When rhombohedral RbLi2SbBr6 (R-3, No. 148) (+0.8% isotropic strain within the (0001) plane) is calculated with DSH, the calculated band-gap energy is 5.0 eV.
When Ca<sub>2</sub>PdGe (Amm2) is calculated with PET-MAD-S 1.6 (machine-learned potential) (remark: without LO-TO splitting), the top zone-centre optical mode is 231 cm-1.
When ordered Sn<sub>0.25</sub>Si<sub>0.25</sub>Ge<sub>0.5</sub> (Pmc2<sub>1</sub>) is calculated with r²SCAN, the formation energy from the elements is 0.1 eV/atom.
When ordered Mg<sub>0.75</sub>Zn<sub>0.25</sub>Se (R-3m) (at 5 GPa) is calculated with RS-DDH, the calculated direct band gap is 2.365 eV.
We ran PET-OMat-S (machine-learned potential) on BTaO4 (F-43m) (remark: without LO-TO splitting) and found that its top zone-centre optical mode is 1134 cm-1.
When ordered CdSe<sub>0.6</sub>Te<sub>0.4</sub> (R3m) (-0.75% uniaxial strain along [0001]) is calculated with GGA-PBEsol, the ΔE vs. the undeformed cell is 0.295 meV/atom and the longitudinal stress in uniaxial tension (+) or compression (−) is -0.411 GPa.
We ran HSE06+D3(BJ) on Al<sub>2</sub>Sn<sub>4</sub>O<sub>11</sub> (P-1) and found that its formation energy from the elements is -2.1 eV/atom.
We ran r2SCAN+rVV10 on HfSHBr (R3m) and found that its volume per atom is 18 Å^3/atom.
We ran GGA-PBEsol on ordered Ga<sub>0.5</sub>Al<sub>0.5</sub>BAs<sub>2</sub> (Pm) and found that its hole eff. mass (directional harmonic avg.) is 0.186 mₑ, its G<sub>Hill</sub> is 61.73 GPa, its Hill-averaged Young's modulus is 151.0 GPa, its max. Γ phonon freq. (computed cell) is 635.5 cm-1, its ν<sub>H</sub> is 0.223 and its Vickers hardness H<sub>V</sub> from an empirical formula is 9.321 GPa.
When In<sub>2</sub>AlP<sub>2</sub>As (P3m1) (-0.5% biaxial strain in the (0001) plane) is calculated with RS-DDH, the calculated direct band gap is 1.608 eV.
When Rb<sub>5</sub>NaO<sub>2</sub>Te (P4/mmm) is calculated with GGA-PBEsol (remark: doubtful), the static relative permittivity is 8.
When HgZn3SeTe3 (R3m) (at 3 GPa) is calculated with PBEsol+D3(BJ), the volume per atom is 26 Å^3/atom.
When CuAgS<sub>4</sub>O<sub>10</sub> (P-1) (on the lattice of CuAgSe4O10) is calculated with rVV10, the softest optical mode frequency at q = 0 (negative if unstable) is 43.99 cm-1.
We ran DD-PBE0 on ordered Ga<sub>0.6</sub>Al<sub>0.4</sub>N (Imm2) and found that its calculated band-gap energy is 4.2 eV. In the lab, Ga0.6Al0.4N (alloy, wurtzite, P63mc) shows a band gap of 4.22 eV (film, 295 K, optical transmission).
When MgMnCo<sub>2</sub> (P4/mmm) (-2.25% biaxial strain in the (001) plane) is calculated with TM, the net magnetic moment μ is 0.9 μ_B/atom.
When MoSSe (Cm) is calculated with rev-vdW-DF2, the calculated band-gap energy is 0.9 eV. In experiments on MoSSe (Janus 1H monolayer, P3m1), the optical gap is 1.75 eV (monolayer, 77 K, photoluminescence).
When SrAgAsO4 (Cmcm) is calculated with GGA-PBEsol, the conduction-band effective mass is 0.36 mₑ.
We ran CHGNet 0.3.0 (machine-learned potential) on Ni5Al3 (Cmmm) (+1% biaxial strain in the (010) plane) (remark: doubtful: it relaxed to a cell whose proportions differ from the given one's by over 8%) and found that its ΔE vs. the undeformed cell is 1.464 meV/atom and its mean in-plane stress σ<sub>∥</sub> (positive = tensile) is 1.862 GPa.
When Ga<sub>2</sub>AlBAs<sub>4</sub> (P-42m) is calculated with HSEsol, the calculated band-gap energy is 1.2 eV.
When In<sub>3</sub>Al<sub>2</sub>AsN<sub>2</sub>P<sub>2</sub> (Cm) is calculated with HISS+SOC (remark: doubtful: the gap is so narrow that the bands may be crossed or inverted), the calculated direct band gap is 0.059 eV.
We ran SevenNet-l3i5+D3(BJ) (machine-learned potential) on ScPO<sub>4</sub> (P2/c) and found that its volume per atom is 9 Å^3/atom. Experimentally, ScPO4 (I41/amd) has a volume of 10.50 Å³/atom (diffraction).
When InSbO<sub>3</sub> (R3m) is calculated with MS-B86bl, the conduction-band effective mass is 0.42 mₑ.
When CsRb<sub>2</sub>RhF<sub>6</sub> (R-3) is calculated with GGA-PBEsol, the elastic stiffness constant C<sub>44</sub> is 8.07 GPa, the max. Γ phonon freq. (computed cell) is 512.4 cm-1, the mixing enthalpy with respect to R-3 Cs<sub>3</sub>RhF<sub>6</sub> and R-3 Rb<sub>3</sub>RhF<sub>6</sub> is 14.30 meV/atom, the ν<sub>H</sub> is 0.377, the longitudinal wave velocity of the polycrystalline aggregate is 3.053 km s⁻¹ and the S-wave velocity of the polycrystalline material is 1.357 km s⁻¹.
When MgCdSnS<sub>3</sub> (P3m1) (-0.5% biaxial strain in the (11-20) plane) is calculated with LDA+SOC, the calculated band-gap energy is 0.4 eV.
We ran vdW-DF-cx on CsYIn2Cl6 (R3) (remark: doubtful: it relaxed to a cell whose proportions differ from the given one's by over 8%) and found that its calculated band-gap energy is 3.5 eV.
When AgGaGeSe<sub>4</sub> (I-4) is calculated with r²SCAN, the volume per atom is 26 Å^3/atom.
We ran r²SCAN on MgCuF4 (P21/c) (remark: doubtful) and found that its conduction-band effective mass is 7.61 mₑ.
When ordered Cs<sub>0.5</sub>Li<sub>0.5</sub>I (P4/nmm) (+1.5% uniaxial strain along [001]) is calculated with evGW0@r2SCAN, the calculated band-gap energy is 5.8 eV.
We ran GGA-PBEsol on Cs<sub>2</sub>AgAs (Cmcm) (+4.5% biaxial strain in the (001) plane, other dimensions held) and found that its ΔE vs. the undeformed cell is 16.75 meV/atom and its mean in-plane stress σ<sub>∥</sub> (positive = tensile) is 1.479 GPa.
When ordered In<sub>0.25</sub>Al<sub>0.75</sub>As<sub>0.25</sub>Sb<sub>0.75</sub> (Cm) (at 1 GPa) is calculated with PET-OMat-S (machine-learned potential), the softest optical mode frequency at q = 0 (negative if unstable) is 33.47 cm-1.
When BaMgAu<sub>2</sub>Al<sub>2</sub> (P-3m1) is calculated with r²SCAN, the DOS within ~0.2 eV of E<sub>F</sub> is 0.376 states/eV per atom.
We ran GGA-PBEsol on KSrIrH<sub>6</sub> (F-43m) and found that its volume per atom is 13 Å^3/atom.